Computed values

| crystal | space group | case | method | remark | result | measured |
|---|---|---|---|---|---|---|
| weberite-type Y3TaO7 | C2221 | - | DFT-HSE06 | - | calculated smallest direct gap 5.335 eV | - |
| WTi3Si4 (tungsten titanium silicide) | Pm | - | PET-OMat-S (machine-learned potential) | - | lowest optical phonon at the zone centre (negative if imaginary) 141.4 cm⁻¹ | - |
| B2 cobalt aluminide | Pm-3m | - | SevenNet-l3i5 (machine-learned potential) | - | bulk modulus 183 GPa | bulk modulus 162 GPa |
| K4BiPCl12 | R-3m | - | MACE-MPA-0 (machine-learned potential) | - | lowest optical phonon at the zone centre (negative if imaginary) -54.83 cm⁻¹ | - |
| SnGe2SeTe2 | P-3m1 | - | TPSS | doubtful: it includes the strain energy of another functional's geometry | formation energy -0.21 eV per atom | - |
| PbTiS4 (lead titanium sulfide) | Cmmm | - | MACE-MPA-0 (machine-learned potential) | - | volume 23.3 Å³ per atom | - |
| ZrSi2O6 | C222 | +1.5% biaxial strain in the (001) plane | CHGNet 0.3.0 (machine-learned potential) | - | volume 17.7 Å³ per atom | - |
| ordered PbS0.375Se0.625 | Pm | -0.8% biaxial strain in the (001) plane | rev-vdW-DF2 | - | longest distance from Pb to its first shell of neighbours 3.137 Å; strain normal to the (001) plane 0.137 % | - |
| high quartz (silicon dioxide) | - | +1% biaxial strain in the (11-20) plane | DFT-r2SCAN | - | electron effective mass 0.52 electron masses | SiO2 (amorphous): electron mass 0.5 m_e (film, tunnelling effective mass, thermally grown thin oxide, Fowler-Nordheim tunnelling) |
| Pb2SnTiO6 (lead tin titanium oxide) | P4/mmm | - | DFT (LDA) | - | lattice constant a 3.965 Å; lattice constant c 7.887 Å; density 9.068 g/cm³; mean distance to the nearest neighbour 2.111 Å | - |
| Al5NP4 | Imm2 | - | GFN1-xTB (tight binding) | without LO-TO splitting | highest zone-center phonon 471 cm⁻¹ | - |
| alpha-germanium monotelluride | - | at 1 GPa | optB88-vdW | - | calculated smallest direct gap 0.763 eV | - |